Calculated properties

DFT (PBE) run on Ag2CdMnCl6 (space group R3) finished: effective mass of electrons = 0.30 m_0
DFT (PBE) run on Pb₂SSe (space group R-3m), +3% shear strain between [1-100] and [0001] (remark: without LO-TO splitting) finished: top zone-centre optical mode = 186 cm-1
DFT (PBEsol) run on K₂Zn₆O₇ (space group P4₂/mnm), -0.8% biaxial strain in the (001) plane finished: V/N = 13 A^3/atom [expt.: unstrained K2Zn6O7 (P42nm): volume 13.20 Å³/atom (diffraction)]
DFT (PBE) run on KLaSn₂O₆ (space group P4/mmm) finished: computed band gap = 1.2 eV
DFT (PBE) run on LiFeS₂O₈ (space group C2/m), at 4 GPa finished: net spin moment = 0.4 μB per atom
rigid-ion Morse (force field) run on SnGe₃O₈ (space group Cmmm) finished: V/N = 10 A^3/atom
HSE06@PBE run on tetragonal platinum(II) sulfide finished: computed lowest direct bandgap = 1.608 eV [expt.: optical gap 0.8 eV (298 K)]
PET-OMat-S (machine-learned potential) run on rock salt tantalum carbide finished: bulk modulus B = 323 GPa [expt.: bulk modulus 330 GPa (298 K, isothermal)]
GFN1-xTB (tight binding) run on GeSi₉ (space group R3m), +3% biaxial strain in the (0001) plane finished: computed lowest direct bandgap = 0.840 eV
HSE06@PBE run on Li₁₆Nb₂N₈O (space group R-3), -0.8% biaxial strain in the (0001) plane finished: computed band gap = 4.6 eV
DFT (r2SCAN) run on Nb3WCo12 (space group P4/mmm) (remark: doubtful: it includes the strain energy of another functional's geometry) finished: E_form = 0.0 eV/atom
DFT (PBE) run on barium zirconate (BaZrO₃) (space group P4mm), on the lattice of PbZrO3 finished: computed band gap = 3.1 eV [expt.: unstrained BaZrO3 (cubic perovskite, Pm-3m): band gap 5.3 eV]
DFT (r2SCAN) run on Si₃CSn₂ (space group P3m1), +3% biaxial strain in the (0001) plane finished: unit-cell parameter a = 3.995 Å, c = 9.540 Å, crystal density = 4.203 g/cm^3, average nearest-neighbor distance = 2.233 Å, shortest C–neighbor distance in the first coordination shell = 1.897 Å, distance from C to its farthest first-shell neighbor = 1.897 Å
PET-OMat-S (machine-learned potential) run on Fe₂CoNi (space group P4/mmm) finished: E_form = 0.0 eV/atom
GFN1-xTB (tight binding) run on Sn₂GeSi (space group R3m), +2.4% biaxial strain in the (0001) plane finished: elastic strain energy = 9.447 meV per atom, mean biaxial stress (tension positive) = 2.283 GPa
HSE06@PBE run on cubic silver tantalate finished: computed lowest direct bandgap = 4.199 eV
DFT (PBEsol) run on CaMn₂SbBi (space group P3m1), -0.8% uniaxial strain along [11-20] finished: largest on-site spin moment = 3.753 Bohr magnetons
DFT (PBE) run on tungsten trisulfide (WS₃) (space group P4/ncc) finished: reciprocal of the direction-averaged inverse hole effective mass = 0.991 m_0
DFT (PBEsol) run on Ba2La2MnO6 (space group I4/mmm) finished: E_form = -2.7 eV/atom
DFT (PBE) run on technetium dioxide (TcO₂) (space group P4₂/mnm) finished: E_form = -1.4 eV/atom [expt.: TcO2 (P21/c): formation enthalpy -433.3 kJ/mol (298 K)]
DFT (r2SCAN) run on B8 iron(II) oxide (space group P6₃/mmc), +4.5% uniaxial strain along [11-20] finished: net spin moment = 0.0 μB per atom
DFT (r2SCAN) run on CsCl-type ruthenium monosilicide (space group Pm-3m), +3.6% shear strain between [001] and [110] (remark: doubtful) finished: density of states N(E) averaged over approximately E_F ± 0.2 eV = 0.097 states/eV per atom
hybrid DFT (HSE06) run on Y₂Ga₃Al₃N₈ (space group Pm) finished: computed lowest direct bandgap = 3.728 eV
hybrid DFT (HSE06) run on cubic strontium titanate (space group Pm-3m), +2% uniaxial strain along [001] finished: computed lowest direct bandgap = 3.600 eV [expt.: unstrained SrTiO3 (cubic perovskite, Pm-3m): smallest direct gap 3.75 eV]
DFT (r2SCAN) run on RuCo₂NiSi₈ (space group Cm), at 8 GPa finished: density of states N(E) averaged over approximately E_F ± 0.4 eV = 0.308 states/eV per atom
DFT (LDA) run on Au₆AsPO₈ (space group P23) (remark: doubtful) finished: density of states N(E) averaged over approximately E_F ± 0.4 eV = 0.318 states/eV per atom
SevenNet-l3i5 (machine-learned potential) run on Hf₂MoTiO₈ (space group Pmm2) finished: minimum optical phonon frequency ω_min at the Γ point (imaginary modes negative) = -118.3 cm-1
MACE-MPA-0+D3(BJ) (machine-learned potential) run on CaTaVO6 (space group F-43m) (remark: without LO-TO splitting) finished: top zone-centre optical mode = 929 cm-1
DFT (LDA) run on GaVS₂Se₂ (space group P-4m2), -4.5% biaxial strain in the (001) plane finished: computed band gap = 0.0 eV
PET-OMat-S (machine-learned potential) run on titanium arsenide (TiAs) (space group Fm-3m) finished: VRH shear modulus G = 49.92 GPa, VRH Young's modulus = 130.9 GPa, ΔE relative to P63/mmc = 95.89 meV per atom, Poisson's ratio ν_H in the Hill approximation = 0.311, longitudinal wave velocity of the polycrystalline aggregate = 5.593 km/s, v_t (polycrystal) = 2.928 km/s
DFT (PBE) run on IrCo₃ (space group Cmc2₁), +1.6% biaxial strain in the (001) plane, other dimensions held finished: average nearest-neighbor distance = 2.559 Å, shortest Co–neighbor distance in the first coordination shell = 2.557 Å, distance from Co to its farthest first-shell neighbor = 2.648 Å
DFT (PBE) run on MgHg₃Ge₂Se₈ (space group C2), +1.6% biaxial strain in the (001) plane, other dimensions held finished: computed band gap = 0.5 eV